First-principles data

Cu₂GaTi (F4̄3m) | TM | atomic volume: 13 Å³/atom
CdHg₄Te₅ (I4̄m2) | Stillinger-Weber (force field) | atomic volume: 34 Å³/atom
Au₄BiIn₂Sb (Fmmm) | r²SCAN | atomic volume: 24 Å³/atom
scheelite-type O₄VY (I4₁/a) | rev-vdW-DF2 | atomic volume: 12 Å³/atom; vs lab value: O4VY (I41/amd): volume = 13.28 Å³/atom (diffraction)
CFe₂La₂Si₂ (C2/m) | r2SCAN+rVV10 | atomic volume: 18 Å³/atom
NaY2AgSe4 (P2/m), at 4 GPa | GGA-PBEsol | atomic volume: 22 Å³/atom
wurtzite ZnTe (P63mc) | PET-MAD-S 1.6 (machine-learned potential) | atomic volume: 29 Å³/atom; vs lab value: volume = 27.59 Å³/atom (diffraction)
SiSn (P6₃mc), -1% biaxial strain in the (0001) plane | MS-PBEl | atomic volume: 27 Å³/atom
rock-salt InAs (Fm-3m) | LDA | atomic volume: 22 Å³/atom; vs lab value: InAs (F-43m): volume = 27.79 Å³/atom (diffraction)
As₃Ga₃InSb (Pm) | HSE | atomic volume: 26 Å³/atom
BPd₂ (Pnnm), +2% uniaxial strain along [001] | HSEsol | atomic volume: 12 Å³/atom; vs lab value: unstrained BPd2 (Pnnm): volume = 12.47 Å³/atom (diffraction)
Br₃Fr₂I₂K₃ (C2/m) | r2SCAN+SOC | atomic volume: 46 Å³/atom
CoMgRuTa (F4̄3m) | GGA-PBEsol | atomic volume: 14 Å³/atom
Ba₄OSb₂ (I4mm) | LC-ωPBE | atomic volume: 36 Å³/atom; vs lab value: Ba4OSb2 (I4/mmm): volume = 33.55 Å³/atom (diffraction)
CaBeSbH (P3m1) | GGA-PBEsol | atomic volume: 17 Å³/atom
Cd₂Cu₂GeSi (P6̄m2) | GGA-PBEsol | atomic volume: 17 Å³/atom
rhombohedral BaBiO₃ (R3̄), +1.6% uniaxial strain along [0001] | PET-OMat-S (machine-learned potential) | atomic volume: 17 Å³/atom; vs lab value: unstrained BaBiO3 (R-3): volume = 16.58 Å³/atom (diffraction)
Mg3BN3 (P63/mmc), +1.5% biaxial strain in the (0001) plane | r²SCAN | atomic volume: 13 Å³/atom; vs lab value: unstrained Mg3BN3 (P63/mmc): volume = 12.46 Å³/atom (diffraction)
NiPd₂Ti (P4/mmm) | r²SCAN | atomic volume: 14 Å³/atom
Al₃Hf₂W (R3̄m) | SevenNet-l3i5 (machine-learned potential) | atomic volume: 18 Å³/atom
CdHf₅ (P4/mmm) | r²SCAN | atomic volume: 22 Å³/atom
GeSn2SiO8 (Cmm2) | GGA-PBEsol | atomic volume: 10 Å³/atom
purple gold (Al₂Au), -0.5% biaxial strain in the (111) plane | HSEsol+SOC | atomic volume: 18 Å³/atom; vs lab value: unstrained Al2Au (Fm-3m): volume = 18.00 Å³/atom (diffraction)
CdLaMg₄ (P4/mmm) | MACE-MPA-0 (machine-learned potential) | atomic volume: 25 Å³/atom
Pb2Sn2SeSTe2 (P2/m) | optB88-vdW | atomic volume: 31 Å³/atom
BLaNPt (P4/nmm) | r²SCAN | atomic volume: 14 Å³/atom
MoN (P63/mmc) | BEEF-vdW | atomic volume: 10 Å³/atom; vs lab value: MoN (P63mc): volume = 10.01 Å³/atom (diffraction)
GeSi₃ (P2/m) | GGA-PBEsol | atomic volume: 21 Å³/atom
Ge₂Mo (P6₂22) | MS0 | atomic volume: 15 Å³/atom; vs lab value: Ge2Mo (Pnma): volume = 15.65 Å³/atom (diffraction)
Bi₂Cu₂O₂SSe (P4mm) | r2SCAN+rVV10 | atomic volume: 16 Å³/atom
CrMoRu (Imma) | HSE12s | atomic volume: 13 Å³/atom
Br₇Ca₂ISr₂ (Cm) | HSE06+D3 | atomic volume: 37 Å³/atom